{"formula": "MgZr3N4", "sg": "Pm-3m", "xc": "hybrid DFT (HSE06)", "atomic volume [Å³ per atom]": 11.5}
{"formula": "Pb2YNbO6", "sg": "C2/m", "case": "lattice parameters set to Pb2LaNbO6 values", "xc": "DFT-LDA", "calculated minimum direct band gap [eV]": 2.407}
{"formula": "PdCo3SiGe3", "sg": "Cm", "xc": "DFT (PBEsol)", "minimum optical phonon frequency ω_min at the Γ point (imaginary modes negative) [cm⁻¹]": 82.14}
{"formula": "NiAuCuIn", "sg": "P42/mmc", "xc": "DFT (r2SCAN)", "atomic volume [Å³ per atom]": 14.8}
{"formula": "SrRh2SiGe", "sg": "P4/nmm", "xc": "WC", "calculated electronic band gap [eV]": 0.00}
{"formula": "P2S2Te", "sg": "I4/mmm", "xc": "DFT (r2SCAN)", "atomic volume [Å³ per atom]": 20.0}
{"formula": "La10Ag8ZnAu", "sg": "I4/mmm", "xc": "hybrid DFT (HSE06)", "remark": "doubtful: it includes the strain energy of another functional's geometry", "formation energy from the elements [eV atom⁻¹]": -0.33}
{"formula": "LaCoSn6", "sg": "P4/mmm", "xc": "r2SCAN+rVV10", "calculated electronic band gap [eV]": 0.00}
{"formula": "TiSn3S6Se2", "sg": "R-3m", "xc": "hybrid DFT (HSE06)", "calculated electronic band gap [eV]": 1.05}
{"formula": "Zn5CdS2Se4", "sg": "P1", "xc": "PET-MAD-S 1.6 (machine-learned potential)", "minimum optical phonon frequency ω_min at the Γ point (imaginary modes negative) [cm⁻¹]": 53.61}
{"formula": "In2Ga3As3Sb2", "sg": "R3m", "xc": "PET-OMAD-S (machine-learned potential)", "remark": "without LO-TO splitting", "maximum zone-center phonon frequency (no LO-TO splitting) [cm⁻¹]": 248}
{"formula": "La2FeO4", "sg": "I4/mmm", "xc": "RPA@r2SCAN", "remark": "doubtful: it includes the strain energy of another functional's geometry", "formation energy from the elements [eV atom⁻¹]": -2.87}
{"formula": "RuNi2AlC", "sg": "P4/mmm", "xc": "DFT (PBEsol)", "density of states N(E) averaged over approximately E_F ± 0.2 eV [states/eV per atom]": 0.495, "Voigt–Reuss–Hill shear modulus [GPa]": 103.5, "Hill Young's modulus E_H [GPa]": 271.6, "single-crystal elastic constant C11 [GPa]": 395.4, "single-crystal elastic constant C12 [GPa]": 169.0, "single-crystal elastic constant C13 [GPa]": 128.4}
{"formula": "VPd2Au", "sg": "P4/mmm", "xc": "RPA@r2SCAN", "formation energy from the elements [eV atom⁻¹]": -0.23}
{"formula": "PbZn4S3Se2", "sg": "Imm2", "xc": "r2SCAN+rVV10", "remark": "doubtful", "m_e* [m0]": 0.74}
{"formula": "Au5Ag4Sb", "sg": "P3m1", "case": "pressure: 4 GPa", "xc": "optB88-vdW", "density of states N(E) averaged over approximately E_F ± 0.2 eV [states/eV per atom]": 0.260}
{"formula": "Mn5Ni", "sg": "P-62m", "xc": "DFT (r2SCAN)", "atomic volume [Å³ per atom]": 10.4}
{"formula": "MnS", "sg": "P42/mnm", "case": "pressure: 7.5 GPa", "xc": "MACE-MPA-0 (machine-learned potential)", "atomic volume [Å³ per atom]": 16.0, "lab value": "MnS (F-43m) at ambient pressure: volume = 21.95 Å³/atom (diffraction)"}
{"formula": "C11H15CuCl2N2O2", "sg": "P1", "case": "lattice parameters set to C11H15AuCl2N2O2 values", "xc": "HSE06+D3(BJ)", "calculated minimum direct band gap [eV]": 1.551, "hole eff. mass (directional harmonic avg.) [m0]": 4.033}
{"formula": "Co5NiCu", "sg": "I4mm", "xc": "BEEF-vdW", "remark": "doubtful: it includes the strain energy of another functional's geometry", "formation energy from the elements [eV atom⁻¹]": 0.08}
{"formula": "Mg3LaZr2", "sg": "P4/mmm", "xc": "DFT (r2SCAN)", "atomic volume [Å³ per atom]": 24.5}
{"formula": "Pd3Co2In2", "sg": "C2/m", "case": "+3% biaxial strain in the (100) plane", "xc": "DFT (PBEsol)", "remark": "doubtful: the average over energy may be far from the value at the Fermi level itself, and can even change the other way", "density of states N(E) averaged over approximately E_F ± 0.2 eV [states/eV per atom]": 0.880}
{"formula": "CaBePH", "sg": "P3m1", "xc": "SevenNet-0 (machine-learned potential)", "remark": "without LO-TO splitting", "maximum zone-center phonon frequency (no LO-TO splitting) [cm⁻¹]": 1368}
{"formula": "CuSiAsS", "sg": "R3m", "xc": "MACE-MPA-0+D3(BJ) (machine-learned potential)", "single-crystal elastic constant C44 [GPa]": 27.63, "Voigt-Reuss-Hill Poisson ratio ν_VRH": 0.335, "longitudinal wave velocity of the polycrystalline aggregate [km/s]": 5.375, "polycrystalline transverse sound velocity [km/s]": 2.679, "Debye temperature from elastic wave velocities [K]": 337.7}